DFT (r2SCAN) run on DyO₄Pa (I4₁/amd, #141) finished: shear modulus = 90 GPa, Young's modulus = 238 GPa
DFT (r2SCAN) run on BiCdO₆Sb (P312, #149) finished: magnetic moment = 0.00 μB/atom
DD-RSH-CAM with spin-orbit coupling run on Li3Cu2Al5S10 (P21) finished: calculated band gap = 5.09 eV
the study of a defect (r2SCAN+rVV10, against HSE06's band edges) run on AlAsBe₂GaSbTe₂ (R3m, #160), beryllium-on-gallium antisite finished: defect's formation energy in mid-gap, under the growth that favours it = -0.56 eV
r2SCAN+U+rVV10 run on Cu19O10 (P2/m) finished: density = 6.23 g/cm³
DFT (r2SCAN) run on Ga₂LiMg₃Pt₂ (P3m1, #156) finished: bulk modulus = 88 GPa
DFT (r2SCAN) run on Be₃GeN₅P(112) slab (C2, #5) (remark: may be polar) finished: surface energy = 2.49 J/m2
r2SCAN+U+rVV10 run on Cu₄O₅W (I4, #79) finished: volume = 12.9 Å³/atom
r2SCAN+rVV10 run on Sb₄Se₅Te (Cm, #8) finished: formation energy = -0.25 eV/atom
r2SCANh run on BN (F4̄3m, #216) finished: volume = 5.8 Å³/atom [lab value: volume = 5.91 Å³/atom (diffraction)]
DFT (r2SCAN) run on Cu2GaO4 (I41/amd) finished: largest atomic moment = 0.89 μB, magnetisation = 0.50 T, size of the spin polarisation at Fermi level = 100 %, lead of parallel spins over the best other order = 21 meV per magnetic atom
DFT (r2SCAN) run on CaIn₂Na₄PbS₇Se (Pm, #6) finished: shear modulus = 28 GPa, Young's modulus = 70 GPa
r2SCAN+rVV10 run on CdF₆PbSr (P3̄m1, #164) finished: volume = 15.3 Å³/atom
r2SCAN+rVV10 run on CaLa₂Te₄ (R3̄m, #166) finished: bulk modulus = 26 GPa
DFT (r2SCAN) run on As₂IrNiTb(112) slab (P4/nmm, #129), NM calculation finished: work function = 4.23 eV
hybrid DFT (HSE06) run on Hf₄O₁₂ScTa (Cmm2, #35) finished: density = 8.46 g/cm³, energy above competing phases = 36 meV/atom
DFT (r2SCAN) run on Al₂Te₃(001) slab (I4̄2d, #122) finished: surface energy = 0.13 J/m2
DFT (r2SCAN) run on K₃O₁₀W₃ (Cmcm, #63) finished: shear modulus = 64 GPa, Young's modulus = 161 GPa
DFT (r2SCAN) run on Ga₃In₅N₈ (P4̄, #81) finished: binding energy of a hydrogen-like donor = 5.6 meV, orbital radius of a hydrogen-like donor = 100.6 Å, static permittivity that screens a point charge = 12.9
r2SCAN+rVV10 run on CsHf2Zr2N5 (R-3m), (0001) surface finished: work function = 2.26 eV
r2SCAN+rVV10 run on LiLu2Te4 (R-3m) finished: volume = 30.3 Å³/atom
r2SCAN+rVV10, from the elastic constants run on Na2Ti4O9 (P-3c1) finished: longitudinal sound speed of a polycrystal = 7.10 km/s, shear sound speed of a polycrystal = 3.78 km/s, Debye temperature from the elastic constants = 556 K
DFT (r2SCAN) run on CaF2-type NiSi₂ finished: density = 4.89 g/cm³, energy above competing phases = -30 meV/atom, cohesive energy = 5.01 eV/atom, states at Fermi level = 0.27 per eV per atom [lab value: density = 4.803 g/cm³ (cubic)]
DFT (r2SCAN) run on N₁₃Ta₈ (C2/m, #12) finished: density = 10.06 g/cm³, energy above competing phases = 41 meV/atom, cohesive energy = 7.23 eV/atom, states at Fermi level = 0.24 per eV per atom